| crystal | symmetry | case | method | result | measured |
|---|---|---|---|---|---|
| monoclinic Ag2O4SiZn | Pc | uniaxially strained by -0.5% along [001] | PET-MAD-S 1.6 (machine-learned potential) | lowest optical phonon frequency at Γ (imaginary shown as negative) 45.15 1/cm | - |
| triclinic Li3MgPt4Sc4 | P-1 | - | r²SCAN | density of electronic states g(E) within roughly 0.4 eV on either side of the Fermi level 0.577 states/eV per atom; highest Γ-point phonon frequency of the simulation cell 491.8 1/cm; energy relative to the composition-weighted average of MgScPt and LiScPt in their Cmcm forms 2.607 meV/atom | - |
| orthorhombic CrTi2 | Cmcm | uniaxially strained by +1.2% along [010] | PET-MAD-S 1.6 (machine-learned potential) | lowest optical phonon frequency at Γ (imaginary shown as negative) 126.9 1/cm | - |
| ScTaAg | P4/nmm | - | WC | density of electronic states g(E) within roughly 0.2 eV on either side of the Fermi level 0.746 states/eV per atom | - |
| rhombohedral MgO2Zn | R-3m | uniaxially strained by -0.8% along [0001] | rigid-ion Morse (force field) | elastic strain energy 0.521 meV/atom; uniaxial stress σ (positive in tension) -2.244 GPa | - |
| hexagonal perovskite Ba5O15Ta4 | - | (0001) plane strained biaxially by +3% | r²SCAN | elastic strain energy 21.41 meV/atom; average of the two in-plane principal stresses (tension taken as positive) 7.594 GPa | - |
| orthorhombic Ba3O4Sr | Cmmm | - | HSE06+BSE | index of refraction n at a wavelength of 589 nm accounting for electron-hole attraction 2.095 | - |
| graphite (C) | P63/mmc | +2% uniaxial strain along [1-100], other dimensions held | GFN1-xTB (tight binding) | lowest optical phonon frequency at Γ (imaginary shown as negative) 22.67 1/cm | - |
| orthorhombic F7KLu2 | Cmmm | - | SevenNet-0 (machine-learned potential) | elastic Debye temperature θD 271.0 K | - |
| Ti2RuNiAl2 | P-6m2 | - | HSE03 | density of electronic states g(E) within roughly 0.2 eV on either side of the Fermi level 0.563 states/eV per atom | - |
| monoclinic BaO5SiZr | C2/c | - | GGA-PBEsol | average electronic part of the relative permittivity 3.857; long-wavelength index of refraction (isotropic average) 1.964 | - |
| trigonal AsIn8P7 | P3m1 | - | HSEsol | calculated bandgap 1.04 eV | - |
| monoclinic AsAu2PS8 | C2 | - | r2SCAN+D3(BJ) | mean atomic volume 22.9 Å³/atom | - |
| tetragonal CuIrMg4 | I422 | at 2.5 GPa | r2SCAN+SOC | density of electronic states g(E) within roughly 0.2 eV on either side of the Fermi level 0.203 states/eV per atom | - |
| rhombohedral LaFeO3 | R-3c | -2.4% biaxial strain in the (0001) plane | HSE | largest local magnetic moment (spin contribution) 4.169 μB | unstrained LaFeO3 (orthorhombic perovskite, Pnma): ordered moment = 4.6 μB (for Fe) |
| tetragonal Al3Co4Ge | P4/mmm | - | r²SCAN | mean atomic volume 11.5 Å³/atom | - |